At the DFT-r2SCAN level, Y5GeS5 (space group C2/m) shows a compression modulus of 74 GPa. At the DFT-r2SCAN level, perovskite-type LuRh3B shows a compression modulus of 204 GPa. At the DFT-r2SCAN level, bikitaite (LiAlSi2O6·H2O) (space group P1) shows a compression modulus of 58 GPa. According to DFT-r2SCAN, the Ni-Pt-Cu compound Ni5Pt4Cu (space group C2/m) has a compression modulus of 220 GPa. According to DFT-r2SCAN, Nb3O7F (space group Cm) has a compression modulus of 178 GPa. According to DFT-r2SCAN, BaSrMgTeO6 (space group F-43m) has a compression modulus of 131 GPa. According to DFT-r2SCAN, the W-Pt-Cu compound WPt6Cu (space group P4/mmm) has a compression modulus of 272 GPa. According to DFT-r2SCAN, the La-Au-Zn compound La2AuZn2 (space group C2/m) has a compression modulus of 54 GPa. At the r2SCAN+rVV10 level, rubidium praseodymium chloride (Rb2PrCl5) (space group Pnma) shows a compression modulus of 22 GPa. At the r2SCAN+rVV10 level, SnAsTe3 (space group P21/m) shows a compression modulus of 29 GPa. At the r2SCAN+rVV10 level, barium palladium bismuth antimonide (BaPdBiSb) (space group Cmcm) shows a compression modulus of 60 GPa. According to DFT-r2SCAN, the Ba-Pd-Au compound Ba2Pd2Au (space group Immm) has a compression modulus of 54 GPa. According to DFT-r2SCAN, hexagonal Laves phase FeBe2 has a compression modulus of 154 GPa. At the DFT-r2SCAN level, the La-Ag-Au-Al compound LaAgAuAl2 (space group I-4m2) shows a compression modulus of 90 GPa. At the r2SCAN+rVV10 level, Ta2PdSe4S2 (space group C2/m) shows a compression modulus of 44 GPa. According to DFT-r2SCAN, Zr6CoZn (space group I4/mmm) has a compression modulus of 103 GPa. According to DFT-r2SCAN, uranium cobalt arsenide (UCoAs2) (space group P4/nmm) has a compression modulus of 104 GPa. According to DFT-r2SCAN, Be2Si2AsP3 (space group C2) has a compression modulus of 96 GPa. According to DFT-r2SCAN, ZrAuAl (space group F-43m) has a compression modulus of 128 GPa. At the DFT-r2SCAN level, the Co-Pt-Zn compound CoPt6Zn (space group P4/mmm) shows a compression modulus of 241 GPa. At the DFT-r2SCAN level, the Tb-Ni-Zn compound TbNiZn (space group P-62m) shows a compression modulus of 95 GPa. According to r2SCAN+rVV10, calcium tin antimonide (CaSnSb) (space group P4/nmm) has a compression modulus of 38 GPa. At the DFT-r2SCAN level, the Zr-Cu-Zn compound Zr8Cu3Zn (space group P4/mmm) shows a compression modulus of 111 GPa. According to DFT-r2SCAN, AuZn (space group I41/amd) has a compression modulus of 137 GPa. Measurements on AuZn (Pm-3m) find a bulk modulus of 131.5 GPa (single crystal, from measured elastic constants). According to DFT-r2SCAN, the Ca-Au-Zn-Al compound CaAuZnAl2 (space group I4mm) has a compression modulus of 78 GPa. At the DFT-r2SCAN level, the Sc-Au-Al compound ScAuAl (space group Pnma) shows a compression modulus of 115 GPa. According to r2SCAN+rVV10, C15H19NO (space group P-1) has a compression modulus of 11 GPa. At the DFT-r2SCAN level, calcium palladium germanide (Ca2Pd2Ge) (space group Fdd2) shows a compression modulus of 66 GPa. At the DFT-r2SCAN level, the Pt-Zn compound Pt2Zn13 (space group P-1) shows a compression modulus of 90 GPa. At the DFT-r2SCAN level, lanthanum zinc tin sulfide (La2ZnSnS5) (space group Cmc21) shows a compression modulus of 66 GPa. According to r2SCAN+U, spinel cobalt rhodite has a compression modulus of 201 GPa. At the DFT-r2SCAN level, the Zr-Co-Pt compound Zr2Co3Pt (space group R-3m) shows a compression modulus of 170 GPa.